First-principles data

We ran DFT (LDA) on SbGa3Se4Te2 (Cm) (remark: doubtful: it includes the strain energy of another functional's geometry) and found that its formation energy is -0.3 eV atom⁻¹. We ran PET-MAD-S 1.6 (machine-learned potential) on Cd2SrAs2 (R-3m) and found that its formation energy is -0.6 eV atom⁻¹. We ran DFT-r2SCAN on Na2CdI4 (Cmmm) and found that its formation energy is -1.3 eV atom⁻¹. We ran MS-PBEl on PdHf2Te3Se3 (R3) (remark: doubtful: the gap is so narrow that the bands may be inverted) and found that its orientationally averaged effective hole mass (harmonic average) is 0.493 m_e. We ran optB86b-vdW on Ru3P2 (P-3m1) and found that its computed band-gap energy is 0.0 eV. We ran WC on NbTa2C3 (P4/nmm) and found that its density of states N(E) averaged over approximately E_F ± 0.4 eV is 0.313 states/eV per atom. When GeSi3 (P2/m) is calculated with DFT-HSE06, the computed band-gap energy is 0.8 eV. When Al4AgCuCo4 (Pm) is calculated with HISS (remark: doubtful: the cell isn't fully relaxed), the computed band-gap energy is 0.0 eV. We ran DFT-PBEsol on Sc2O2Se (P-3m1) (-2% uniaxial strain along [0001]) and found that its cell volume per atom is 14 Å³ per atom. We ran HSE06+D3(BJ) on CdI2-type SiS2 (+2.25% uniaxial strain along [11-20]) (remark: without LO-TO splitting) and found that its maximum zone-center phonon frequency (no LO-TO splitting) is 591 cm⁻¹. Measurements on unstrained SiS2 (bulk chain structure of edge-sharing tetrahedra, Ibam) find a highest zone-centre phonon of 630 cm⁻¹ (Raman). When CsPH2 (Imm2) is calculated with DFT-r2SCAN (remark: without LO-TO splitting), the maximum zone-center phonon frequency (no LO-TO splitting) is 2337 cm⁻¹. We ran AM05 on InAlSi2O7 (C2) (remark: doubtful) and found that its orientationally averaged effective hole mass (harmonic average) is 1.628 m_e. When BiSn6Au3Sb2 (C2/m) (+1.5% uniaxial strain along [001]) is calculated with optB86b-vdW, the density of states N(E) averaged over approximately E_F ± 0.4 eV is 0.481 states/eV per atom. We ran HISS on B4PAsSb2 (R3m) and found that its computed band-gap energy is 1.3 eV. When Sc5LuN6 (P-3m1) is calculated with DFT (LDA), the cell volume per atom is 11 Å³ per atom. We ran DFT-PBEsol on Ca3SSe2 (P-3m1) (remark: without LO-TO splitting) and found that its maximum zone-center phonon frequency (no LO-TO splitting) is 285 cm⁻¹. We ran LAK on Mg3Rh3Ge (R-3m) and found that its formation energy is -0.6 eV atom⁻¹. When Ag2BaCl8 (I422) is calculated with DFT-HSE06, the electron band mass is 0.75 m_e. When Mg3WAs3 (Cmcm) is calculated with r²SCAN+rVV10, the density of states N(E) averaged over approximately E_F ± 0.4 eV is 0.349 states/eV per atom. When Cu2Te2S (C2/m) (-1.5% biaxial strain in the (001) plane) is calculated with DFT-PBEsol (remark: without LO-TO splitting), the maximum zone-center phonon frequency (no LO-TO splitting) is 316 cm⁻¹. We ran DFT-r2SCAN on RbBrCl2 (R-3m) and found that its orientationally averaged effective hole mass (harmonic average) is 1.984 m_e, its G_H is 6.45 GPa, its polycrystalline Young's modulus (Hill) is 16.78 GPa, its elastic tensor component C11 is 23.25 GPa and its elastic tensor component C12 is 11.26 GPa. When Sc2SeTe (P6_3/mmc) is calculated with DFT-r2SCAN, the formation energy is -1.5 eV atom⁻¹. We ran PBEsol+DMFT on Ni6Te3Se (R3) and found that its computed band-gap energy is 0.0 eV. When CaNiPdSi2 (I-4m2) is calculated with HSE12s, the density of states N(E) averaged over approximately E_F ± 0.2 eV is 0.451 states/eV per atom, the G_H is 49.24 GPa, the polycrystalline Young's modulus (Hill) is 129.1 GPa, the elastic tensor component C11 is 174.6 GPa, the elastic tensor component C12 is 62.49 GPa and the elastic tensor component C13 is 92.75 GPa. When CrRbF6 (R-3) (-3.6% biaxial strain in the (0001) plane) is calculated with DFT-PBEsol (remark: without LO-TO splitting), the maximum zone-center phonon frequency (no LO-TO splitting) is 654 cm⁻¹. When CdCN2 (R-3m) (-1.5% biaxial strain in the (11-20) plane) is calculated with DFT-r2SCAN, the strain energy is 3.806 meV atom⁻¹ and the mean in-plane normal stress in the tension-positive convention is -2.887 GPa. When SnSeTe (P-3m1) (-3% biaxial strain in the (0001) plane) is calculated with rVV10, the density of states N(E) averaged over approximately E_F ± 0.2 eV is 0.531 states/eV per atom and the mean in-plane normal stress in the tension-positive convention is -0.128 GPa. When OsNaCsO4 (I-4) is calculated with DFT-r2SCAN, the cell volume per atom is 23 Å³ per atom. When Zn8S3SeTe4 (P3m1) is calculated with PET-OMat-S (machine-learned potential), the cell volume per atom is 25 Å³ per atom. We ran DFT-r2SCAN on TaWSe3S (Pm) (+1.5% biaxial strain in the (001) plane) and found that its computed band-gap energy is 0.0 eV. We ran DFT-PBEsol on Al3Ga2InP6 (P-4m2) and found that its orientationally averaged effective hole mass (harmonic average) is 0.278 m_e, its G_H is 44.82 GPa, its polycrystalline Young's modulus (Hill) is 113.9 GPa, its elastic tensor component C11 is 151.8 GPa and its elastic tensor component C12 is 34.12 GPa. We ran DFT-HSE06 on TiHfZrO (Immm) and found that its formation energy is -1.5 eV atom⁻¹.